Calculated properties

Crystal & Symmetry & System & experiment & Functional & Result \\
\hline
VReIrPt & Pmm2 & -1.5% biaxial strain in the (001) plane & - & GGA-PBE & cell parameter a 2.684 angstrom; b-axis lattice constant 4.330 angstrom; cell parameter along the c axis 4.862 angstrom; D_calc 18.35 g/cm³; ⟨dNN⟩ 2.668 angstrom; shortest bond length from Pt to its first coordination sphere 2.673 angstrom \\
PbGeSe₃ & P3m1, trigonal & (0001) in-plane biaxial strain of +1.5% & - & rVV10 & cell parameter a 4.062 angstrom; cell parameter along the c axis 9.264 angstrom; D_calc 6.483 g/cm³; ⟨dNN⟩ 2.817 angstrom; shortest bond length from Se to its first coordination sphere 2.728 angstrom; longest Se–X distance (X = first-shell neighbor) 2.877 angstrom \\
Ti₃ZrHf₂N₆ & Cm, monoclinic & (001) in-plane biaxial strain of +2% & - & GGA-PBEsol & cell parameter a 13.78 angstrom; b-axis lattice constant 3.166 angstrom; cell parameter along the c axis 6.127 angstrom; D_calc 8.651 g/cm³; ⟨dNN⟩ 2.147 angstrom; shortest bond length from Ti to its first coordination sphere 2.070 angstrom \\
Co₂Fe₄Mn & Fmm2, orthorhombic & - & - & GGA-PBE & cell parameter a 2.817 angstrom; b-axis lattice constant 4.026 angstrom; cell parameter along the c axis 28.11 angstrom; D_calc 8.257 g/cm³; ⟨dNN⟩ 2.447 angstrom; shortest bond length from Fe to its first coordination sphere 2.437 angstrom \\
SnPb₂Hg & Cm, monoclinic & - & - & GGA-PBEsol & cell parameter a 6.053 angstrom; b-axis lattice constant 3.407 angstrom; cell parameter along the c axis 10.79 angstrom; D_calc 11.08 g/cm³; ⟨dNN⟩ 3.194 angstrom; conventional-cell β 98.92 deg \\
Ni₂CoSi₆ & P3̄m1, trigonal & (0001) in-plane biaxial strain of -3% & - & GGA-PBEsol & cell parameter a 3.651 angstrom; cell parameter along the c axis 9.500 angstrom; D_calc 5.221 g/cm³; ⟨dNN⟩ 2.262 angstrom; shortest bond length from Co to its first coordination sphere 2.252 angstrom; longest Co–X distance (X = first-shell neighbor) 2.278 angstrom \\
L21 Co₂FeGe & - & - & a = 5.751 Å (polycrystal, XRD) & GGA-PBE & cell parameter a 5.736 angstrom; D_calc 8.668 g/cm³; ⟨dNN⟩ 2.484 angstrom \\
MnSe & I-4m2 & -1.2% biaxial strain in the (110) plane & unstrained MnSe (Fm-3m): density = 5.55 g/cm³ (288 K) & GGA-PBE & cell parameter a 4.151 angstrom; cell parameter along the c axis 5.645 angstrom; D_calc 4.573 g/cm³; ⟨dNN⟩ 2.510 angstrom; shortest bond length from Se to its first coordination sphere 2.510 angstrom; longest Se–X distance (X = first-shell neighbor) 2.510 angstrom \\
TbFeNi2Sn2 & Amm2 & - & - & GGA-PBE & cell parameter a 4.196 angstrom; b-axis lattice constant 16.37 angstrom; cell parameter along the c axis 9.337 angstrom \\
Te₃O₄ & Pmmm, orthorhombic & under 6 GPa pressure & - & PBE+D3(BJ) & cell parameter a 5.366 angstrom; b-axis lattice constant 6.090 angstrom; cell parameter along the c axis 8.299 angstrom; D_calc 5.472 g/cm³; ⟨dNN⟩ 2.062 angstrom; shortest bond length from Te to its first coordination sphere 1.975 angstrom \\
Ge₃Si₃N₈ & P6̄, hexagonal & - & - & GGA-PBE & cell parameter a 7.915 angstrom; cell parameter along the c axis 3.026 angstrom; D_calc 4.189 g/cm³; ⟨dNN⟩ 1.781 angstrom; shortest bond length from Ge to its first coordination sphere 1.845 angstrom; longest Ge–X distance (X = first-shell neighbor) 1.878 angstrom \\
TiHfSi₂ & P2₁/m, monoclinic & -2.4% [100] uniaxial strain & - & GGA-PBE & cell parameter a 5.018 angstrom; b-axis lattice constant 3.730 angstrom; cell parameter along the c axis 6.798 angstrom; D_calc 7.375 g/cm³; ⟨dNN⟩ 2.522 angstrom; shortest bond length from Ti to its first coordination sphere 2.603 angstrom \\
metatelluric acid & P2₁2₁2₁, orthorhombic & (001) in-plane biaxial strain of -2.25% & - & r2SCAN+D3(BJ) & cell parameter a 4.541 angstrom; b-axis lattice constant 7.518 angstrom; cell parameter along the c axis 8.781 angstrom; D_calc 4.289 g/cm³; ⟨dNN⟩ 1.320 angstrom; shortest bond length from H to its first coordination sphere 0.985 angstrom \\
ZnCu₇ & P2/m, monoclinic & -1% [100] uniaxial strain & - & GGA-PBEsol & cell parameter a 4.346 angstrom; b-axis lattice constant 2.556 angstrom; cell parameter along the c axis 8.438 angstrom; D_calc 9.199 g/cm³; ⟨dNN⟩ 2.515 angstrom; shortest bond length from Zn to its first coordination sphere 2.521 angstrom \\
MoWS₄ & P6̄m2, hexagonal & +1% [112̄0] uniaxial strain & - & PBE+D3(BJ) & cell parameter a 3.154 angstrom; cell parameter along the c axis 12.09 angstrom; D_calc 6.471 g/cm³; ⟨dNN⟩ 2.400 angstrom; shortest bond length from W to its first coordination sphere 2.404 angstrom; longest W–X distance (X = first-shell neighbor) 2.412 angstrom \\
zinc germanium dinitride & P2₁/c, monoclinic & +2% [100] uniaxial strain & - & GGA-PBE & cell parameter a 5.666 angstrom; b-axis lattice constant 6.412 angstrom; cell parameter along the c axis 5.511 angstrom; D_calc 5.509 g/cm³; ⟨dNN⟩ 1.913 angstrom; shortest bond length from Zn to its first coordination sphere 2.009 angstrom \\
AuSbS2 & C2/m & at 4 GPa & - & GGA-PBE & cell parameter a 6.952 angstrom; b-axis lattice constant 3.857 angstrom; cell parameter along the c axis 7.337 angstrom; D_calc 7.821 g/cm³; ⟨dNN⟩ 2.619 angstrom; shortest bond length from S to its first coordination sphere 2.571 angstrom \\
Zr₂ScKO₆ & Pmm2, orthorhombic & under 3 GPa pressure & - & GGA-PBEsol & cell parameter a 3.502 angstrom; b-axis lattice constant 7.872 angstrom; cell parameter along the c axis 4.971 angstrom; D_calc 4.393 g/cm³; ⟨dNN⟩ 2.062 angstrom; shortest bond length from Zr to its first coordination sphere 1.935 angstrom \\
NbTaC & P2/m, monoclinic & (001) in-plane biaxial strain of +0.5% & - & GGA-PBEsol & cell parameter a 4.957 angstrom; b-axis lattice constant 3.118 angstrom; cell parameter along the c axis 5.353 angstrom; D_calc 11.48 g/cm³; ⟨dNN⟩ 2.178 angstrom; shortest bond length from C to its first coordination sphere 2.176 angstrom \\
TiHfBiLiO₆ & F4̄3m, cubic & - & - & r²SCAN & cell parameter a 7.917 angstrom; D_calc 7.206 g/cm³; ⟨dNN⟩ 2.113 angstrom; shortest bond length from Hf to its first coordination sphere 2.029 angstrom; longest Hf–X distance (X = first-shell neighbor) 2.029 angstrom \\
tetragonal BFO & - & (001) in-plane biaxial strain of +1.5% & unstrained BiFeO3 (phase not stated): density = 8.38 g/cm³ (ceramic, X-ray density, nominal composition, minor impurity phases present, X-ray diffraction) & rev-vdW-DF2 & cell parameter a 3.770 angstrom; cell parameter along the c axis 4.653 angstrom; D_calc 7.853 g/cm³; ⟨dNN⟩ 2.000 angstrom; shortest bond length from Fe to its first coordination sphere 1.848 angstrom; longest Fe–X distance (X = first-shell neighbor) 1.983 angstrom \\
InGaTe2 & I4/mcm & +2.4% biaxial strain in the (001) plane & - & GGA-PBEsol & cell parameter a 8.463 angstrom; cell parameter along the c axis 6.597 angstrom; D_calc 6.182 g/cm³; ⟨dNN⟩ 2.818 angstrom; shortest bond length from Te to its first coordination sphere 2.658 angstrom; longest Te–X distance (X = first-shell neighbor) 2.658 angstrom \\
Co₂RuSi₆ & Immm, orthorhombic & under 5 GPa pressure & - & GGA-PBEsol & cell parameter a 3.746 angstrom; b-axis lattice constant 5.558 angstrom; cell parameter along the c axis 11.17 angstrom; D_calc 5.534 g/cm³; ⟨dNN⟩ 2.301 angstrom; shortest bond length from Ru to its first coordination sphere 2.408 angstrom \\
marcasite iron disulphide & Pnnm, orthorhombic & (001) in-plane biaxial strain of +2% & FeS2 (Pnnm): a = 4.445, b = 5.425, c = 3.386 Å (diffraction, on the paper's own axes); unstrained FeS2 (marcasite, Pnnm): density = 4.887 g/cm³ (printed as specific gravity) & LDA & cell parameter a 4.435 angstrom; b-axis lattice constant 5.415 angstrom; cell parameter along the c axis 3.292 angstrom; D_calc 5.040 g/cm³; ⟨dNN⟩ 2.207 angstrom; shortest bond length from Fe to its first coordination sphere 2.207 angstrom \\
Bi2SeTe2 & Cm & - & Bi2SeTe2 (kawazulite, R-3m): density = 8.08 g/cm³ (calculated from X-ray cell) & r2SCAN+D3(BJ) & cell parameter a 15.53 angstrom; b-axis lattice constant 4.230 angstrom; cell parameter along the c axis 9.975 angstrom; D_calc 7.647 g/cm³; ⟨dNN⟩ 2.888 angstrom; conventional-cell β 94.49 deg \\
Ir₂CoRuSi₈ & P2/m, monoclinic & +3% [010] uniaxial strain & - & GGA-PBE & cell parameter a 6.865 angstrom; b-axis lattice constant 4.001 angstrom; cell parameter along the c axis 6.893 angstrom; D_calc 7.156 g/cm³; ⟨dNN⟩ 2.373 angstrom; shortest bond length from Ru to its first coordination sphere 2.415 angstrom \\
Ba3HfSn2O9 & P4/mmm & at 3 GPa & - & GGA-PBEsol & cell parameter a 4.123 angstrom; cell parameter along the c axis 12.31 angstrom; D_calc 7.713 g/cm³; ⟨dNN⟩ 2.225 angstrom; mean bond length between the Sn site and its 6 nearest neighbours 2.057 angstrom \\
Sn₄CuAu₃ & P2/m, monoclinic & -3% [001] uniaxial strain & - & r²SCAN & cell parameter a 5.485 angstrom; b-axis lattice constant 4.400 angstrom; cell parameter along the c axis 7.218 angstrom; D_calc 10.77 g/cm³; ⟨dNN⟩ 2.746 angstrom; shortest bond length from Au to its first coordination sphere 2.742 angstrom \\
carbon & Fd3̄m, cubic & (111) in-plane biaxial strain of +0.75% & unstrained C (diamond (bort), Fd-3m): density = 3.5 g/cm³; unstrained C (diamond, Fd-3m): a = 3.56 Å (298 K) & GGA-PBE & cell parameter a 3.590 angstrom; D_calc 3.447 g/cm³; ⟨dNN⟩ 1.547 angstrom; shortest bond length from C to its first coordination sphere 1.547 angstrom; longest C–X distance (X = first-shell neighbor) 1.557 angstrom; (111) out-of-plane strain -0.075 % \\
SnSi₂CGe₂ & P3m1, trigonal & -1% [0001] uniaxial strain & - & r²SCAN & cell parameter a 3.799 angstrom; cell parameter along the c axis 18.67 angstrom; D_calc 4.728 g/cm³; ⟨dNN⟩ 2.211 angstrom; shortest bond length from C to its first coordination sphere 1.889 angstrom; longest C–X distance (X = first-shell neighbor) 1.895 angstrom \\
SnGe₂Si₃N₈ & C2/m, monoclinic & +2.4% [100] uniaxial strain & - & GGA-PBEsol & cell parameter a 10.19 angstrom; b-axis lattice constant 5.696 angstrom; cell parameter along the c axis 5.788 angstrom; D_calc 5.582 g/cm³; ⟨dNN⟩ 1.865 angstrom; shortest bond length from Si to its first coordination sphere 1.797 angstrom \\
Ni₄Pt₂Fe & R3̄m, rhombohedral & (0001) in-plane biaxial strain of -0.8% & - & GGA-PBE & cell parameter a 2.632 angstrom; cell parameter along the c axis 44.19 angstrom; D_calc 12.79 g/cm³; ⟨dNN⟩ 2.541 angstrom; shortest bond length from Pt to its first coordination sphere 2.632 angstrom; longest Pt–X distance (X = first-shell neighbor) 2.693 angstrom \\